Simulation summary

| crystal | symmetry | case | method | remark | calculated bandgap [eV] | experiment |
|---|---|---|---|---|---|---|
| monoclinic Ca3Hg2P4 | C2/m | on the lattice of Ca3Zn2P4 | rVV10 | - | 0.00 | - |
| tetragonal AgAlSe2 (silver aluminum selenide) | P-4m2 | - | HSE06 hybrid DFT | - | 1.81 | AgAlSe2 (chalcopyrite, I-42d): band gap 2.55 eV |
| tetragonal AsCuGa2S2 | I-4m2 | - | GW (G₀W₀@r2SCAN) | - | 0.67 | - |
| Sc6AlN7 | Immm | +0.8% biaxial strain in the (001) plane | HSE06 hybrid DFT | - | 1.16 | - |
| β-molybdenum disilicide | P6222 | -1.2% biaxial strain in the (10-10) plane | mBJ | doubtful: the gap is so narrow that the bands may be crossed or inverted | 0.06 | - |
| triclinic ClITe | P1 | - | r2SCAN+D3(BJ) | - | 1.03 | - |
| cubic Au (gold) | Fm-3m | - | GW (G₀W₀@PBE) | - | 0.00 | band gap 0 eV (a metal, no gap) |
| orthorhombic CrTi2 | Cmcm | - | SOGGA | - | 0.00 | - |
| orthorhombic AgIn2Ir | Pmmm | - | BLYP | - | 0.00 | - |
| triclinic AgGaP2SSe5 | P1 | - | GW (G₀W₀@PBEsol) | - | 1.48 | - |
| hexagonal Al2Nb | P6/mmm | - | mBEEF | - | 0.00 | - |
| trigonal C3Si2Ti | P3m1 | at 15 GPa | DFT-LDA | - | 1.17 | - |
| tetragonal CdPb4S3Se2 | I4mm | on the lattice of Pb4MgS3Se2 | DD-r2SCANH | - | 0.78 | - |
| hexagonal BiS2Ti | P-6m2 | - | r2SCAN-L | - | 0.00 | - |
| tetragonal ordered Si0.25Ge0.75S2 | I-42m | - | GLLB-SC | - | 2.25 | - |
| tetragonal AlSm2Zn | P4/mmm | on the lattice of Sm2ZnIn | DFT-LDA | - | 0.00 | - |